- WTeO6 [P4mm]: PBE elastic tensor component C33 352.8 GPa, elastic tensor component C44 68.66 GPa, VRH Poisson's ratio 0.240, polycrystalline P-wave velocity 7.364 km s⁻¹, S-wave velocity of the polycrystalline material 4.309 km s⁻¹, Debye temperature from elastic constants 590.6 K
- MgPbO2 [P4mm]: rev-vdW-DF2 elastic tensor component C33 13.09 GPa, elastic tensor component C44 1.89 GPa, VRH Poisson's ratio 0.298
- t-tellurium: r²SCAN elastic tensor component C33 60.32 GPa, elastic tensor component C44 24.15 GPa, VRH Poisson's ratio 0.218, polycrystalline P-wave velocity 2.319 km s⁻¹, S-wave velocity of the polycrystalline material 1.393 km s⁻¹, Debye temperature from elastic constants 138.7 K; vs measured: C33 = 72.2 GPa (trigonal, adiabatic), C44 = 31.4 GPa (trigonal, adiabatic), Poisson's ratio = 0.33 (hexagonal), longitudinal speed of sound = 2610 m/s, transverse speed of sound = 1.41 km/s (polycrystal, 98% dense, ultrasonic pulse-echo), Debye temperature = 153 K (low temperature limit)
- Ga2AlAs3 [I-4m2]: vdW-DF-cx elastic tensor component C33 103.3 GPa, elastic tensor component C44 50.84 GPa, VRH Poisson's ratio 0.251, empirically estimated Vickers hardness 6.026 GPa, polycrystalline P-wave velocity 5.118 km s⁻¹, S-wave velocity of the polycrystalline material 2.951 km s⁻¹
- Sn3Ge3N8 [R-3m]: PBE elastic tensor component C33 397.8 GPa, elastic tensor component C44 107.3 GPa, VRH Poisson's ratio 0.220, empirically estimated Vickers hardness 18.38 GPa, polycrystalline P-wave velocity 7.055 km s⁻¹, S-wave velocity of the polycrystalline material 4.225 km s⁻¹
- MoNbS4 [P-6m2]: LDA elastic tensor component C33 74.20 GPa, elastic tensor component C44 15.69 GPa, VRH Poisson's ratio 0.252
- Cd4Zn2S5Te [P3m1]: PBE elastic tensor component C33 94.12 GPa, elastic tensor component C44 16.68 GPa, VRH Poisson's ratio 0.335, polycrystalline P-wave velocity 4.101 km s⁻¹, S-wave velocity of the polycrystalline material 2.041 km s⁻¹, Debye temperature from elastic constants 231.5 K
- NaYF4 [R-3m]: PBEsol elastic tensor component C33 65.01 GPa, elastic tensor component C44 26.60 GPa, VRH Poisson's ratio 0.250, polycrystalline P-wave velocity 5.059 km s⁻¹, S-wave velocity of the polycrystalline material 2.920 km s⁻¹, Debye temperature from elastic constants 402.2 K